Formula & Symmetry & System & experiment & Theory & Remark & Result \\
\hline
ordered Ca$_{0.2}$Ba$_{0.8}$Se$_{0.6}$S$_{0.4}$ & Cm & - & - & LDA & - & theoretical minimum direct band gap 2.017 eV \\
Cs$_{2}$SnCl$_{2}$I$_{2}$ & I4/mmm & under biaxial strain of +1.6% in the (100) plane & unstrained Cs2SnCl2I2 (I4/mmm): optical gap = 2.62 eV & r²SCAN & - & theoretical minimum direct band gap 1.773 eV \\
NaNbF$_{6}$ (sodium hexafluoroniobate(V)) & Fm$\bar{3}$m & fixed InNbF$_{6}$ cell & - & HSE06 & - & theoretical minimum direct band gap 7.750 eV \\
Sr4PBiO & I4mm & - & - & LDA & - & theoretical minimum direct band gap 1.027 eV \\
CdBeZn$_{2}$S$_{4}$ & P3m1 & shear strain of +6.75% between the [1$\bar{1}$00] and [0001] directions & - & HISS+SOC & - & theoretical minimum direct band gap 3.402 eV \\
BaSb$_{2}$Al$_{2}$O$_{7}$ & R32 & uniaxial [11$\bar{2}$0] strain of -1.2% & - & HSE06 & - & theoretical minimum direct band gap 4.696 eV \\
MgZn$_{2}$SeTe$_{2}$ & Imm2 & - & - & r²SCAN+D3(BJ)-ATM+SOC & - & theoretical minimum direct band gap 2.018 eV \\
SrCaAgSb & F-43m & - & - & HSE06 & - & theoretical minimum direct band gap 0.226 eV \\
Al$_{3}$AsSb$_{2}$ & P3m1 & at 0.5 GPa & - & WC & - & theoretical minimum direct band gap 0.392 eV \\
Na$_{4}$AgI$_{5}$ & Immm & - & - & r²SCAN & - & theoretical minimum direct band gap 3.104 eV \\
K$_{2}$InF$_{5}$ & P4/mmm & - & - & LDA & - & theoretical minimum direct band gap 4.643 eV \\
ZrPt$_{2}$S$_{3}$Se$_{3}$ & P3m1 & - & - & HSE06+D3(BJ) & doubtful: the gap is so narrow that the bands may be crossed or inverted & theoretical minimum direct band gap 1.296 eV \\
In4P2AsSb & P3m1 & -2% biaxial strain in the (0001) plane & - & r²SCANh+SOC & - & theoretical minimum direct band gap 0.404 eV; E$_{strain}$ 9.393 meV atom⁻¹; average in-plane stress (σ$_{xx}$ + σ$_{yy}$)/2 (tensile > 0) -2.704 GPa \\
ordered MgS$_{0.6}$Se$_{0.2}$Te$_{0.2}$ & Imm2 & - & - & LDA & - & theoretical minimum direct band gap 1.971 eV \\
ordered Si$_{0.75}$Ge$_{0.25}$O$_{2}$ & Pmmm & - & - & GW (G0W0 from r²SCAN) & - & theoretical minimum direct band gap 7.196 eV \\
CsBi$_{2}$F$_{7}$ & Cmmm & uniaxial [001] strain of -0.75% & - & DD-RSH-CAM & - & theoretical minimum direct band gap 7.274 eV \\